Calculated properties

With r2SCAN+U, we obtain for Sr7Mn4O15 (P21/c) an average volume per atom of 13.1 Å3/atom. Calculations on SrMo₆Te₆ (P6̄) with r2SCAN+rVV10 yield an average volume per atom of 26.2 Å3/atom. With HSE06 hybrid DFT, we obtain for pyrochlore Lu₂Pt₂O₇ an average volume per atom of 11.6 Å3/atom. With r2SCAN meta-GGA, we obtain for ScPt₇ (Fm3̄m) an average volume per atom of 15.6 Å3/atom. Calculations on TiTa2AlC2 (P63/mmc) with r2SCAN meta-GGA yield an average volume per atom of 12.9 Å3/atom. With HSE06+D3, we obtain for Hg₂CdZnS₄ (I4̄) an average volume per atom of 23.2 Å3/atom. Calculations on Sr₃CuAg₂ (Pnma) with r2SCAN+rVV10 yield an average volume per atom of 30.3 Å3/atom. Calculations on Zr4Zn2S (C2/m) with r2SCAN meta-GGA yield an average volume per atom of 19.4 Å3/atom. Calculations on HfGe₂O₆ (P4₂/mnm) with HSE06 hybrid DFT yield an average volume per atom of 10.4 Å3/atom. With r2SCAN meta-GGA, we obtain for BiNiSe (P2₁3) an average volume per atom of 20.1 Å3/atom. Calculations on MgZrAl₂ (P4/mmm) with r2SCAN meta-GGA yield an average volume per atom of 18.3 Å3/atom. With SCAN, we obtain for Ba₃Zr₂O₇ (I4/mmm) an average volume per atom of 16.0 Å3/atom. With r2SCAN meta-GGA, we obtain for W₅Mo₄ (I4/mmm) an average volume per atom of 15.8 Å3/atom. In the lab, LiBiO2 (Ibam) shows a volume of 14.51 Å³/atom (diffraction). With vdW-DF3-opt2, we obtain for LiBiO2 (P4/nmm) an average volume per atom of 13.9 Å3/atom. Calculations on La₃CdAlS₇ (P6₃) with HSE06 hybrid DFT yield an average volume per atom of 23.4 Å3/atom. When TaS2 (Fmm2) is measured, the volume is 35.06 Å³/atom (diffraction). Calculations on 1T-TaS2 (P-3m1) with r2SCAN meta-GGA yield an average volume per atom of 20.4 Å3/atom.